{"formula": "Hf5Al3", "sg": "P63/mcm, No. 193", "xc": "rev-vdW-DF2", "remark": "has imaginary modes", "formation energy [eV/atom]": -0.28}
{"formula": "orthorhombic tungsten diphosphide", "xc": "optB88-vdW//rev-vdW-DF2", "remark": "not checked against measurements", "formation energy (from solid W and black phosphorus) [eV/atom]": -0.37}
{"formula": "Ni3Al", "sg": "Pm-3m", "measured": "formation enthalpy -0.397 eV/atom (L1_2)", "xc": "DFT-r2SCAN", "remark": "run without spin, though r2SCAN would give the crystal moments", "formation energy [eV/atom]": -0.42}
{"formula": "β-brass (CuZn)", "sg": "Pm-3m, No. 221", "measured": "formation enthalpy -23 kJ/mol", "xc": "RPBE//rev-vdW-DF2", "remark": "not checked against measurements; has imaginary modes", "formation energy [eV/atom]": -0.09}
{"formula": "pentatitanium trisilicide (Ti5Si3)", "sg": "P63/mcm, No. 193", "measured": "formation enthalpy -579 kJ/mol (hexagonal)", "xc": "r²SCAN+rVV10 on rescaled r²SCAN geometries", "formation energy [eV/atom]": -0.82}
{"formula": "Rh3P2", "sg": "P-4m2, No. 115", "xc": "rev-vdW-DF2", "remark": "not checked against measurements; has imaginary modes", "formation energy (from solid Rh and black phosphorus) [eV/atom]": -0.66}
{"formula": "Nb3B2", "sg": "P4/mbm, No. 127", "xc": "optB88-vdW//rev-vdW-DF2", "remark": "not checked against measurements", "formation energy [eV/atom]": -0.63}
{"formula": "rock-salt HfN", "sg": "Fm-3m", "measured": "formation enthalpy -368.84 kJ/mol, or -1.9114 eV/atom (298 K)", "xc": "optB88-vdW//rev-vdW-DF2", "remark": "not checked against measurements", "formation energy [eV/atom]": -1.87}
{"formula": "RhZn13", "sg": "C2/m, No. 12", "xc": "rev-vdW-DF2", "remark": "not checked against measurements", "formation energy [eV/atom]": -0.12}
{"formula": "Zr5Al4", "sg": "P63/mcm", "measured": "formation enthalpy -468 kJ/mol (Knudsen effusion)", "xc": "rev-vdW-DF2", "formation energy [eV/atom]": -0.43}
{"formula": "ScAl", "sg": "Pm-3m, No. 221", "xc": "PBEsol on rescaled r²SCAN geometries", "formation energy [eV/atom]": -0.46}
{"formula": "C15 ScAl2", "measured": "formation enthalpy -141.6 kJ/mol, or -0.4892 eV/atom (reaction calorimetry)", "xc": "r²SCAN+rVV10//rev-vdW-DF2", "remark": "counts from a magnetic state of an element, which rev-vdW-DF2 finds nonmagnetic", "formation energy [eV/atom]": -0.55}